Simulation summary

Formula, Space group, Theory, Magnetic moment per atom [μ_B/atom], measured
BaMnGaF7, C2/c, r2SCAN+U, 0.00, -
orthorhombic Ni2GaO2(BO3), Pbam, r2SCAN+U, 0.00, -
GdSF, P4/nmm, r2SCAN, 0.00, -
hexagonal Ce3AgSiS7, P6_3, r2SCAN, 0.00, -
CrSiAsO, P4/nmm, r2SCAN, 0.00, -
monoclinic GdY3O6, C2, r2SCAN, 0.00, -
NaFe(SeO4)2, C2/m, r2SCAN+U, 0.00, -
C14 TaCo2, -, r2SCAN, 1.06, -
hexagonal SrGdSi4N7, P6_3mc, r2SCAN, 0.54, -
Ca2V3O8, P63, r2SCAN+U, 0.00, -
EuFe2As2, I4/mmm, r2SCAN, 0.00, "EuFe2As2 (Fmmm): saturation moment per atom 1.4 μB (in a saturating field, along c, 2 K, SQUID magnetometry)"
hexagonal NiCN2, P6_3/mmc, r2SCAN, 0.00, -
monoclinic NiV2S4, C2/m, r2SCAN, 0.29, -
tetragonal U2Ru2Sn, P4/mbm, r2SCAN, 0.66, -
HfNbO4, I41md, r2SCAN, 0.00, -
rhombohedral LiOsF6, R-3, r2SCAN, 0.00, -